Calculated properties

Sc4Ru3Pd in I41/amd by PET-MAD-S 1.6 (machine-learned potential) → G_VRH 62.17 GPa, VRH Young's modulus 159.6 GPa, largest normal-mode wavenumber at the simulation cell's Brillouin-zone center 311.8 cm⁻¹, relative energy vs. P4/mmm ordering -5.383 meV atom⁻¹, Poisson's ratio (Hill) 0.283, aggregate compressional wave velocity V_P 5.279 km s⁻¹
Zn4TaNbO9 in P3c1 by PET-OMat-S (machine-learned potential) → G_VRH 49.17 GPa, VRH Young's modulus 132.7 GPa, elastic stiffness coefficient c11 249.1 GPa, elastic stiffness coefficient c12 136.3 GPa, elastic stiffness coefficient c13 80.59 GPa, elastic stiffness coefficient c33 239.2 GPa
Cd₃Pb₂Se₃Te₂ in #160 by SevenNet-0 (machine-learned potential) → G_VRH 7.16 GPa, VRH Young's modulus 20.04 GPa, elastic stiffness coefficient c11 43.62 GPa, elastic stiffness coefficient c12 26.05 GPa, elastic stiffness coefficient c13 26.32 GPa, elastic stiffness coefficient c33 53.68 GPa
Al₇Co₅ in #38 by EAM (force field) → G_VRH 40.10 GPa, VRH Young's modulus 104.8 GPa, Poisson's ratio (Hill) 0.307, aggregate compressional wave velocity V_P 5.529 km s⁻¹, speed of sound (shear waves, polycrystal) 2.920 km s⁻¹, Debye temperature from elastic constants 401.1 K
MgO₆Sb₂ in #162 by vdW-DF2 → G_VRH 58.94 GPa, VRH Young's modulus 149.8 GPa, elastic stiffness coefficient c11 246.5 GPa, elastic stiffness coefficient c12 106.4 GPa, elastic stiffness coefficient c13 51.43 GPa
AlLa₄NO₈Si in #14 by DFT (PBEsol) → G_VRH 53.93 GPa, VRH Young's modulus 140.7 GPa, Poisson's ratio (Hill) 0.305, aggregate compressional wave velocity V_P 5.954 km s⁻¹, speed of sound (shear waves, polycrystal) 3.155 km s⁻¹
Ca₂InLaSi in #107 by PET-MAD-S 1.6 (machine-learned potential) → G_VRH 22.81 GPa, VRH Young's modulus 59.39 GPa, elastic stiffness coefficient c11 67.62 GPa, elastic stiffness coefficient c12 41.88 GPa, elastic stiffness coefficient c13 32.39 GPa, elastic stiffness coefficient c33 105.9 GPa
Co₂Sc₄Sn₅ in #12 by MACE-MPA-0 (machine-learned potential) → G_VRH 34.27 GPa, VRH Young's modulus 88.61 GPa, Poisson's ratio (Hill) 0.293, aggregate compressional wave velocity V_P 4.287 km s⁻¹, speed of sound (shear waves, polycrystal) 2.321 km s⁻¹, Debye temperature from elastic constants 278.9 K
Cl₆HfTi in #225 by SevenNet-l3i5 (machine-learned potential) → G_VRH 20.43 GPa, VRH Young's modulus 52.93 GPa, elastic stiffness coefficient c11 102.6 GPa, elastic stiffness coefficient c12 13.41 GPa, elastic stiffness coefficient c44 11.37 GPa, Poisson's ratio (Hill) 0.295
AsB₄PSb₂ in #38, pressure: 1 GPa by r2SCAN meta-GGA → G_VRH 114.8 GPa, VRH Young's modulus 265.6 GPa, Poisson's ratio (Hill) 0.157, aggregate compressional wave velocity V_P 7.240 km s⁻¹, speed of sound (shear waves, polycrystal) 4.618 km s⁻¹
Co₂MoSi₃Ti₃ in #38 by MACE-MPA-0 (machine-learned potential) → G_VRH 85.92 GPa, VRH Young's modulus 222.8 GPa, Poisson's ratio (Hill) 0.296, aggregate compressional wave velocity V_P 7.050 km s⁻¹, speed of sound (shear waves, polycrystal) 3.793 km s⁻¹, Debye temperature from elastic constants 527.6 K
As₅Bi₂Ga₆In in #44 by PET-MAD-S 1.6 (machine-learned potential) → G_VRH 31.19 GPa, VRH Young's modulus 78.62 GPa, Poisson's ratio (Hill) 0.261, aggregate compressional wave velocity V_P 3.993 km s⁻¹, speed of sound (shear waves, polycrystal) 2.273 km s⁻¹, Debye temperature from elastic constants 253.7 K
CdHg₃Se₄ in #160 by DFT (PBEsol) → G_VRH 14.49 GPa, VRH Young's modulus 39.74 GPa, elastic stiffness coefficient c11 76.55 GPa, elastic stiffness coefficient c12 42.05 GPa, elastic stiffness coefficient c13 36.79 GPa, elastic stiffness coefficient c33 80.50 GPa
BaBr₆Ni in #166 by PET-OMAD-S (machine-learned potential) → G_VRH 11.27 GPa, VRH Young's modulus 29.50 GPa, elastic stiffness coefficient c11 31.32 GPa, elastic stiffness coefficient c12 17.20 GPa, elastic stiffness coefficient c13 20.98 GPa, elastic stiffness coefficient c33 64.74 GPa
Cu2ZnGeTe3Se in Amm2, Cm order with 42% unlike pairs by SevenNet-l3i5 (machine-learned potential) → G_VRH 18.69 GPa, VRH Young's modulus 49.99 GPa, largest normal-mode wavenumber at the simulation cell's Brillouin-zone center 228.5 cm⁻¹, relative energy taking the Cm atomic ordering with 50% unlike-species pairs as zero 4.037 meV atom⁻¹, Poisson's ratio (Hill) 0.337, aggregate compressional wave velocity V_P 3.663 km s⁻¹
GaGeKO₄ in #82 by PBEsol+D3(BJ) → G_VRH 24.35 GPa, VRH Young's modulus 63.03 GPa, elastic stiffness coefficient c11 116.6 GPa, elastic stiffness coefficient c12 28.13 GPa, elastic stiffness coefficient c13 33.13 GPa
Ca₂GaNaO₄ in #121 by MACE-MPA-0 (machine-learned potential) (remark: doubtful: it relaxed to a cell whose proportions differ from the given one's by over 8%) → G_VRH 21.45 GPa, VRH Young's modulus 57.42 GPa, elastic stiffness coefficient c11 111.9 GPa, elastic stiffness coefficient c12 47.75 GPa, elastic stiffness coefficient c13 56.57 GPa, elastic stiffness coefficient c33 52.85 GPa
Ca₈Co in #225 by DFT-LDA → G_VRH 11.70 GPa, VRH Young's modulus 29.95 GPa, elastic stiffness coefficient c11 30.22 GPa, elastic stiffness coefficient c12 18.85 GPa, elastic stiffness coefficient c44 18.90 GPa, Poisson's ratio (Hill) 0.280
CrCo3S4 in P-43m by PET-OMat-S (machine-learned potential) → G_VRH 22.29 GPa, VRH Young's modulus 58.80 GPa, elastic stiffness coefficient c11 115.2 GPa, elastic stiffness coefficient c12 23.45 GPa, elastic stiffness coefficient c44 13.12 GPa, Poisson's ratio (Hill) 0.319
Co₄Ni₃Pd₃ in #156 by SevenNet-l3i5 (machine-learned potential) → G_VRH 62.58 GPa, VRH Young's modulus 169.6 GPa, elastic stiffness coefficient c11 294.5 GPa, elastic stiffness coefficient c12 166.2 GPa, elastic stiffness coefficient c13 118.9 GPa, elastic stiffness coefficient c33 361.2 GPa
face-centered cubic Pt by SevenNet-l3i5 (machine-learned potential) → G_VRH 56.77 GPa, VRH Young's modulus 158.2 GPa, elastic stiffness coefficient c11 295.2 GPa, elastic stiffness coefficient c12 224.1 GPa, elastic stiffness coefficient c44 77.67 GPa, Poisson's ratio (Hill) 0.394; vs measured: shear modulus 60.9 GPa (annealed), Young's modulus 173 GPa (293 K, 99.9% Pt), C11 347 GPa (cubic, single crystal, 298 K), C12 245.8 GPa (single crystal, 300 K, inelastic X-ray scattering), C44 76.5 GPa (fcc), Poisson's ratio 0.39 (298 K, annealed)
NiRu₃ in #123 by PET-OMat-S (machine-learned potential) → G_VRH 141.1 GPa, VRH Young's modulus 358.6 GPa, Poisson's ratio (Hill) 0.271, aggregate compressional wave velocity V_P 6.260 km s⁻¹, speed of sound (shear waves, polycrystal) 3.510 km s⁻¹, Debye temperature from elastic constants 493.1 K
CaFeNiSi₂ in #5 by SevenNet-0 (machine-learned potential) → G_VRH 42.34 GPa, VRH Young's modulus 111.9 GPa, largest normal-mode wavenumber at the simulation cell's Brillouin-zone center 382.6 cm⁻¹, relative energy vs. I4̄m2 ordering 5.212 meV atom⁻¹, Poisson's ratio (Hill) 0.321, aggregate compressional wave velocity V_P 5.930 km s⁻¹
Fe2Pd3Ni3 in Pmmm by MACE-MPA-0 (machine-learned potential) → G_VRH 82.47 GPa, VRH Young's modulus 214.4 GPa, Poisson's ratio (Hill) 0.300, aggregate compressional wave velocity V_P 5.471 km s⁻¹, speed of sound (shear waves, polycrystal) 2.925 km s⁻¹, Debye temperature from elastic constants 412.9 K
GeO₃Si in #13 by SevenNet-0 (machine-learned potential) → G_VRH 26.79 GPa, VRH Young's modulus 64.90 GPa, Poisson's ratio (Hill) 0.211, aggregate compressional wave velocity V_P 4.687 km s⁻¹, speed of sound (shear waves, polycrystal) 2.835 km s⁻¹, Debye temperature from elastic constants 379.9 K
H₆MnNaPb in #216 by MACE-MPA-0 (machine-learned potential) → G_VRH 17.14 GPa, VRH Young's modulus 43.60 GPa, elastic stiffness coefficient c11 56.01 GPa, elastic stiffness coefficient c12 19.75 GPa, elastic stiffness coefficient c44 16.52 GPa, Poisson's ratio (Hill) 0.272
CaB2S4 in Cccm by DFT (PBEsol) → G_VRH 33.58 GPa, VRH Young's modulus 83.25 GPa, Poisson's ratio (Hill) 0.239, aggregate compressional wave velocity V_P 6.149 km s⁻¹, speed of sound (shear waves, polycrystal) 3.599 km s⁻¹
GeHf₃Si₂Zr₃ in #189 by PET-OMat-S (machine-learned potential) → G_VRH 59.00 GPa, VRH Young's modulus 153.6 GPa, elastic stiffness coefficient c11 206.7 GPa, elastic stiffness coefficient c12 90.96 GPa, elastic stiffness coefficient c13 101.3 GPa, elastic stiffness coefficient c33 166.2 GPa
Fe6IrSi in R-3m by r2SCAN meta-GGA → G_VRH 65.27 GPa, VRH Young's modulus 174.6 GPa, elastic stiffness coefficient c11 320.8 GPa, elastic stiffness coefficient c12 137.6 GPa, elastic stiffness coefficient c13 92.44 GPa, elastic stiffness coefficient c33 329.7 GPa
Nb₃Pt₈W in #71 by SevenNet-l3i5 (machine-learned potential) → G_VRH 34.05 GPa, VRH Young's modulus 97.46 GPa, Poisson's ratio (Hill) 0.431, aggregate compressional wave velocity V_P 4.063 km s⁻¹, speed of sound (shear waves, polycrystal) 1.414 km s⁻¹, Debye temperature from elastic constants 188.2 K
As₂BaHfO₈ in #164 by CHGNet 0.3.0 (machine-learned potential) → G_VRH 9.12 GPa, VRH Young's modulus 25.90 GPa, elastic stiffness coefficient c11 93.08 GPa, elastic stiffness coefficient c12 86.12 GPa, elastic stiffness coefficient c13 27.96 GPa, elastic stiffness coefficient c33 59.96 GPa
Fr2PdH4 in I4/mmm by PET-MAD-S 1.6 (machine-learned potential) → G_VRH 3.42 GPa, VRH Young's modulus 9.28 GPa, elastic stiffness coefficient c11 12.17 GPa, elastic stiffness coefficient c12 9.90 GPa, elastic stiffness coefficient c13 7.18 GPa, elastic stiffness coefficient c33 27.58 GPa